Calculated properties

## Al1 Ni2 (space group I4/mcm, #140)
SevenNet-0 (machine-learned potential) results
cell volume per atom: 12.3 Å^3/atom

## Cu1 In4 O8 Sc1 (space group F-43m, #216)
PBEsol results
cell volume per atom: 13.1 Å^3/atom

## TaRh5 (space group Cmmm), +0.5% biaxial strain in the (010) plane
PET-OMat-S (machine-learned potential) results
cell volume per atom: 14.7 Å^3/atom

## Co1 Mn1 Zn2 (space group I4/mmm, #139), at 3 GPa
r2SCAN results
cell volume per atom: 12.5 Å^3/atom

## Co3 Si5 Ta1 (space group I-4m2, #119)
HSE06 results
cell volume per atom: 13.2 Å^3/atom

## Al3 As1 In1 P2 Sb1 (space group Cm, #8)
PBEsol results
cell volume per atom: 24.2 Å^3/atom

## C$_{2}$H$_{4}$O$_{2}$SSe (space group Pc, #7), at 1.5 GPa
r²SCAN+rVV10+SOC results
cell volume per atom: 10.6 Å^3/atom
experiment: C2H4O2SSe (Pc) at ambient pressure: volume = 11.87 Å³/atom (173 K, diffraction)

## Ta5VCo10 (space group Immm), -1.5% biaxial strain in the (001) plane
PBEsol results
cell volume per atom: 12.3 Å^3/atom

## B4 Ta3 (space group Immm, #71)
SCAN+rVV10 results
cell volume per atom: 10.2 Å^3/atom
experiment: volume = 10.30 Å³/atom (diffraction)

## As2 Mn3 O8 (space group P-1, #2)
MACE-MPA-0 (machine-learned potential) results
remark: not the ground state
cell volume per atom: 13.9 Å^3/atom
experiment: As2 Mn3 O8 (P21/c): volume = 13.09 Å³/atom (296 K, diffraction)

## beta-Ta$_{2}$N, under biaxial strain of +1.5% in the (0001) plane
HSE06 results
cell volume per atom: 13.4 Å^3/atom

## Re3 S4 Te4 Zr1 (space group R3m, #160)
MACE-MPA-0 (machine-learned potential) results
cell volume per atom: 23.2 Å^3/atom

## Au3 Cr1 (space group P6$_{3}$/mmc, #194), parallel spins
optB86b-vdW results
cell volume per atom: 16.9 Å^3/atom

## LaFeSi3 (space group I4mm), -3% uniaxial strain along [110]
MACE-MPA-0 (machine-learned potential) results
cell volume per atom: 16.8 Å^3/atom

## O3 Si1 Sn1 (space group Cmcm, #63)
SevenNet-l3i5 (machine-learned potential) results
cell volume per atom: 12.1 Å^3/atom

## C3 Ge1 Si3 Sn1 (space group P3m1, #156), -1% uniaxial strain parallel to [0001]
PBEsol results
cell volume per atom: 13.9 Å^3/atom